Simulation summary

Q: What does HSE06+D3(BJ) give for CuCl$_3$ (space group C2/m, No. 12) (remark: not the ground state)?
A: The frequency of the lowest Γ-point optical mode (negative values denote imaginary frequencies) is 104.7 cm⁻¹.

Q: What does DFT-PBEsol give for Cs4Au2BiSb (space group Amm2)?
A: The hole effective mass (harmonic mean over directions) is 1.085 mₑ, the Hill shear modulus is 4.64 GPa, the Hill Young's modulus E$_H$ is 12.48 GPa, the ν (Hill average) is 0.345 and the polycrystalline P-wave velocity is 1.760 km s⁻¹.

Q: What does DFT-PBEsol give for SrTiF6 (space group R-3m) (-2.25% biaxial strain in the (0001) plane) (remark: doubtful: two programs disagree under PBEsol)?
A: The static dielectric constant is 21.5.

Q: What does DFT-r2SCAN give for 2H-carborundum (space group P6$_3$mc, No. 186) (-1.5% (11-20) biaxial strain) (remark: without LO-TO splitting)?
A: The highest phonon wavenumber at q = 0 (without LO–TO splitting) is 880 cm⁻¹.
Experiment gives unstrained SiC (3-layer polytype, F-43m) a highest zone-centre phonon of 795 cm⁻¹ (Raman).

Task: estimate the PET-OMAD-S+D3(BJ) (machine-learned potential) result for Li$_2$AgAuTiS$_4$ (space group I222, No. 23).
Answer: formation energy from the elements -0.94 eV per atom

Task: estimate the HISS result for ZrNiCu$_4$ (space group F-43m, No. 216) (in the unit cell of ZrAuCu$_4$).
Answer: near-Fermi-level density of states (DOS, window half-width ≈ 0.2 eV) 0.339 states/eV per atom

Task: estimate the DFT-PBEsol result for SrPbCdO$_2$Cl$_2$ (space group Cm, No. 8).
Answer: volume per atom 21.0 Å^3/atom

Task: estimate the DFT-HSE06 result for BeMg$_3$Se$_4$ (space group R3m, No. 160).
Answer: computed minimum vertical band gap 3.582 eV

Q: What does MACE-MPA-0 (machine-learned potential) give for Nb$_4$CN$_3$ (space group P2/m, No. 10)?
A: The volume per atom is 10.9 Å^3/atom.

Task: estimate the DFT-r2SCAN result for Hg$_4$CdSe$_2$Te$_3$ (space group Imm2, No. 44) (-0.5% (010) biaxial strain).
Answer: frequency of the lowest Γ-point optical mode (negative values denote imaginary frequencies) 10.20 cm⁻¹

Q: What does BEEF-vdW give for Ca2Rh (space group I4/mcm)?
A: The volume per atom is 26.6 Å^3/atom.

Task: estimate the DFT-PBEsol result for CuBiO$_2$ (space group C2/m, No. 12).
Answer: frequency of the lowest Γ-point optical mode (negative values denote imaginary frequencies) 59.00 cm⁻¹

Task: estimate the MACE-MPA-0 (machine-learned potential) result for Mg$_2$Hg$_2$ZnS$_5$ (space group R3m, No. 160) (-1.5% (11-20) biaxial strain).
Answer: frequency of the lowest Γ-point optical mode (negative values denote imaginary frequencies) 21.33 cm⁻¹

Q: What does DFT-r2SCAN give for MgCrO4 (space group P21/c) (remark: without LO-TO splitting)?
A: The highest phonon wavenumber at q = 0 (without LO–TO splitting) is 1061 cm⁻¹.

Task: estimate the HSE06+D3(BJ) result for CaSb2S4 (space group R-3m).
Answer: formation energy from the elements -0.90 eV per atom

Q: What does DFT-r2SCAN give for RbNiH (space group Cmcm, No. 63)?
A: The degree of spin polarisation around E$_F$ is -42.77 % and the maximum spin magnetic moment on a single atom is 0.348 μ_B.

Q: What does DFT-r2SCAN give for ordered ZnS$_{0.75}$Se$_{0.25}$ (space group P-4m2, No. 115) (under an applied pressure of 8 GPa)?
A: The frequency of the lowest Γ-point optical mode (negative values denote imaginary frequencies) is 61.36 cm⁻¹, the mean electronic dielectric constant ε$_∞$ is 5.688, the n$_{avg}$ (long-wavelength limit, mean over directions) is 2.385 and the birefringence n$_∥$ − n$_⊥$ relative to the optic axis is -0.003.

Q: What does r2SCAN+D3(BJ)-ATM give for barium fluosilicate (BaSiF$_6$) (space group R-3, No. 148)?
A: The electron effective mass is 0.64 mₑ.

Q: What does DFT-r2SCAN give for Hf$_3$Sc$_2$Zn (space group P4/mmm, No. 123)?
A: The volume per atom is 21.4 Å^3/atom.

Q: What does rVV10 give for C$_3$IN (space group P2$_1$/m, No. 11)?
A: The volume per atom is 20.7 Å^3/atom.

Task: estimate the PET-OMAD-S (machine-learned potential) result for PdCuGa2 (space group Fm-3m).
Answer: volume per atom 13.8 Å^3/atom

Q: What does MACE-MPA-0 (machine-learned potential) give for Co$_2$Pt$_2$IrAl (space group P4mm, No. 99)?
A: The frequency of the lowest Γ-point optical mode (negative values denote imaginary frequencies) is 69.89 cm⁻¹.

Q: What does DFT-HSE06 give for RbAgBr2 (space group P4/nmm)?
A: The computed minimum vertical band gap is 3.472 eV.

Task: estimate the Stillinger-Weber (force field) result for Hg3ZnSe4 (space group Amm2) (at 2 GPa) (remark: without LO-TO splitting).
Answer: highest phonon wavenumber at q = 0 (without LO–TO splitting) 309 cm⁻¹

Q: What does DFT-r2SCAN give for Ca2HgP2 (space group I4/mmm) (on the lattice of Sr2HgP2)?
A: The computed energy band gap is 0.70 eV.

Task: estimate the r2SCAN+SOC result for Hf$_2$V$_2$CN$_3$ (space group P4/mmm, No. 123) (remark: doubtful).
Answer: maximum spin magnetic moment on a single atom 1.473 μ_B

Task: estimate the DFT-PBEsol result for TiTa2C2 (space group Immm).
Answer: frequency of the lowest Γ-point optical mode (negative values denote imaginary frequencies) 163.0 cm⁻¹

Q: What does SevenNet-0 (machine-learned potential) give for AgGa$_2$PTe$_2$ (space group I-4m2, No. 119)?
A: The formation energy from the elements is -0.30 eV per atom.

Q: What does DFT-r2SCAN give for FrCs$_2$K$_3$Br$_6$ (space group C2/m, No. 12)?
A: The hole effective mass (harmonic mean over directions) is 1.563 mₑ, the highest zone-center phonon frequency of the computed cell is 118.4 cm⁻¹ and the mixing enthalpy with respect to R-3m FrKBr$_2$ and R-3m CsKBr$_2$ is 0.457 meV atom⁻¹.

Task: estimate the PET-OMat-S (machine-learned potential) result for YSc$_2$S$_3$ (space group P-3m1, No. 164).
Answer: second-order elastic constant C$_{44}$ 68.46 GPa, ν (Hill average) 0.325, polycrystalline P-wave velocity 6.035 km s⁻¹, aggregate shear-wave velocity V$_S$ 3.073 km s⁻¹ and θ$_D$ from the mean sound velocity 384.9 K

Task: estimate the DFT-PBEsol result for Tl$_3$SO$_4$F (space group P-43m, No. 215).
Answer: computed minimum vertical band gap 3.065 eV

Q: What does DFT-PBEsol give for SrCa5S6 (space group C2/m)?
A: The aggregate shear-wave velocity V$_S$ is 3.736 km s⁻¹ and the θ$_D$ from the mean sound velocity is 432.7 K.